r²SCAN gives Mn4Ni2Pt2B (P4/mmm, #123) a largest local moment of 3.86 μ_B, a μ0M of 1.70 T, an abs((N_↑ − N_↓)/(N_↑ + N_↓)) at EF of 12 % and an energy by which FM order is favored over the best competing order of 34 meV per magnetic atom.
r2SCAN+U predicts that CoPdZrO6 (Pc) has a theoretical density of 6.43 g cm⁻³, a formation energy ΔEcp relative to the most competing phases of 91 meV/atom and a DOS at the Fermi level of 0.09 per eV per atom.
r2SCAN+rVV10 predicts that LuNbO3 (Pbca, #61) has a net spin moment of 0.00 μB per atom.
r2SCAN+rVV10 predicts that AgGaGe2As4 (I-4, #82) has an incompressibility of 69 GPa.
a photovoltaic cell's simulation (drift-diffusion from r2SCAN and HSE06, with an input set by hand) gives Zn2AsI (I-42d) (light: lamp, lifetime: 1, gap: HSE06, bands: semilocal, shift: -0.2) (remark: with an input set by hand) a photovoltaic efficiency η under lamplight of 30.2 %, an open-circuit photovoltage under lamp light of 0.90 V, a short-circuit current per unit incident power under lamp illumination of 432 mA/W and a PV cell fill factor in lamplight of 78 %.
G0W0 from HSE06 gives Cu3Mn2SbO6 (C2/m, #12) (start: HSE06) a bandgap from single-shot GW on top of HSE06 of 2.73 eV, a smallest direct QP gap between same-spin bands from one-shot GW on HSE06 of 2.76 eV, a spin splitting of the conduction band edge (HSE06+G0W0) of 0.00 eV and a VBM spin splitting (G0W0, HSE06 starting point) of 0.00 eV.
r2SCAN+U gives Ni2Sc2O5 (P-1, #2) a largest local moment of 1.67 μ_B, a μ0M of 0.00 T and an energy by which FM order is favored over the best competing order of -65 meV per magnetic atom.
r²SCAN predicts that NaCaMgAlSi4O12 (C2) has a rigidity modulus of 81 GPa and a Young's modulus of 201 GPa.
r²SCAN gives YMn4Al8 (I4/mmm, #139) an incompressibility of 96 GPa.
a learned potential, on a structure that the potential relaxed and DFT didn't gives WCo2B (Pnma, #62) a volume after relaxation with a machine-learning interatomic potential instead of DFT of 10.16 Å^3/atom, an E_f (MLIP energy and geometry, not DFT-relaxed) of -0.203 eV/atom and an energy relative to competing phases from a machine-learning potential, on a geometry optimized with the potential but not with DFT of 81 meV/atom.
r²SCAN predicts that MgFe3Ni3P4 (P-6m2, #187) has a ΔHf of -0.49 eV/atom.
HSE gives NaOsO3 (R-3, #148) a V/N of 12.6 Å^3/atom.
rev-vdW-DF2 predicts that Hf25Te52 (R-3, #148) has a ΔHf of -0.76 eV/atom.
r²SCAN predicts that alpha-SrBr2 has a relative energy of the rutile phase of 29 meV/atom.
r2SCAN+D4 predicts that ScAuGe (Pnma) has a V/N of 18.0 Å^3/atom. Experiment gives ScAuGe (P63mc) a volume of 18.34 Å³/atom (diffraction).
r2SCAN+rVV10 predicts that Sn2F (I41/amd) (no spin) has a computed bandgap of 0.00 eV.
r2SCAN+rVV10 predicts that CeScCdH7 (P-1, #2) has a ΔHf of -0.43 eV/atom.
r²SCAN gives Sr2RhSe3F (P21/c, #14) a theoretical density of 5.22 g cm⁻³, a formation energy ΔEcp relative to the most competing phases of 221 meV/atom and an E_coh of 4.39 eV/atom.
r²SCAN predicts that NaYFe2C4 (Amm2, #38) has a largest local moment of 2.16 μ_B, a μ0M of 0.48 T, an abs((N_↑ − N_↓)/(N_↑ + N_↓)) at EF of 62 % and an energy by which FM order is favored over the best competing order of 6 meV per magnetic atom.
r²SCAN gives Co6Pd2C (P4/mmm, #123) a ΔHf of 0.20 eV/atom.
r²SCAN gives Ba2NiAlN3 (Pca21, #29) a ΔHf of -0.87 eV/atom.
r²SCAN predicts that Sc2AlN3 (Imm2, #44) has a net spin moment of 0.00 μB per atom.
HSE06, with r2SCAN's spin-orbit correction gives AgGa3As2Se2 (P-4m2, #115) a computed absorber band gap in the cell of 0.88 eV.
r²SCAN predicts that GaSi5 (Pmma, #51) has a V/N of 19.8 Å^3/atom.